HfTiO4 in P21212
functional: rSCAN
theoretical E$_{g}$^dir: 2.999 eV

orthorhombic Cr$_{2}$OTeBr$_{2}$ in Pmm2
functional: PBE
remark: doubtful: it includes the strain energy of another functional's geometry
formation energy: -0.8 eV/atom

trigonal Sn$_{2}$NbS$_{3}$Se$_{3}$ in P3m1, -4.5% biaxial strain in the (0001) plane
functional: r2SCAN+rVV10
DOS at the Fermi level: 0.243 states/eV per atom

cubic perovskite KMgF3 in Pm-3m
functional: PBE+D3(BJ)
volume per atom: 13 Å³ per atom
expt.: volume 12.67 Å³/atom (diffraction)

RuCoAl2 in I4/mmm, -1% uniaxial strain along [100]
functional: revPBE
D(E) averaged from about 0.2 eV below to about 0.2 eV above E$_{F}$: 0.501 states/eV per atom

FeCoNi2 in Pmmm
functional: SevenNet-0 (machine-learned potential)
remark: not the ground state
bulk modulus B$_{0}$: 142 GPa

monoclinic Sn$_{4}$Se$_{3}$Te in Pm
functional: rev-vdW-DF2
mean Sn-site bond distance (CN = 3): 2.862 Å

In2SeS, sheet
functional: SevenNet-0 (machine-learned potential)
remark: without LO-TO splitting
ω$_{max}$(Γ): 269 cm⁻¹

orthorhombic AlSc$_{2}$YN$_{4}$ in Cmme
functional: PET-OMAD-S+D3(BJ) (machine-learned potential)
bulk modulus B$_{0}$: 204 GPa

hexagonal BaTiO3 in P63/mmc, -3% biaxial strain in the (0001) plane, other dimensions held
functional: PBE
remark: doubtful
E$_{strain}$: 28.24 meV/atom

monoclinic Al$_{3}$GaZn$_{2}$O$_{8}$ in Cm, -1.5% biaxial strain in the (010) plane
functional: MACE-MPA-0 (machine-learned potential)
E$_{strain}$: 3.903 meV/atom
direction-averaged in-plane stress σ$_{ip}$ (positive for tension): -4.024 GPa

trigonal GaInCu$_{2}$O$_{4}$ in P$\bar{3}$m1, -1.2% biaxial strain in the (0001) plane
functional: r2SCAN
theoretical energy band gap: 0.7 eV